LiMnO2 (Pmmn): calculated and measured properties

Néel temperature: calculated: r²SCAN linear response, Monte Carlo 221 K; r²SCAN+U fit to orders, Monte Carlo 140 K; r2SCAN 220 K | measured: 261.5 K (by neutron diffraction, on a powder)
Volume: calculated: r²SCANh 9.08 Å³/atom; HSE06 9.16 Å³/atom; r²SCAN+U 9.21 Å³/atom; r²SCAN+rVV10 9.01 Å³/atom; PBEsol 8.971 Å³/atom; r2SCAN 9.1 Å³/atom; PET-OMat-S+D3(BJ) (machine-learned potential) 9.354 Å³/atom; PBE 9.42 Å³/atom; PBE0 9.16 Å³/atom; r²SCAN+U+rVV10 9.09 Å³/atom | measured: 9.24 Å³/atom (diffraction); 9.17 Å³/atom (diffraction); 9.26 Å³/atom (diffraction); 9.23 Å³/atom (diffraction)
Density: calculated: PBE0 4.25 g/cm³; r²SCAN+U+rVV10 4.28 g/cm³; r²SCAN+rVV10 4.33 g/cm³; HSE06 4.25 g/cm³; PBE 4.14 g/cm³; r²SCAN+U 4.23 g/cm³; r²SCANh 4.29 g/cm³; r2SCAN 4.27 g/cm³ | measured: 4.2 g/cm³ (orthorhombic)
Formation energy: calculated: PBE -1.862 eV/atom; r²SCAN+U -2.167 eV/atom; PBE0 -2.062 eV/atom; r²SCANh -2.206 eV/atom; r²SCAN+rVV10 -2.238 eV/atom; r2SCAN -2.196 eV/atom; HSE06 -2.047 eV/atom; r²SCAN+U+rVV10 -2.167 eV/atom | measured: -839.4 kJ/mol, or -2.175 eV/atom (formation enthalpy, powder, 300 K)
Highest zone-center phonon (calculated without LO-TO splitting): calculated: r²SCAN+U 658 cm⁻¹ | measured: 657 cm⁻¹ (powder, Raman)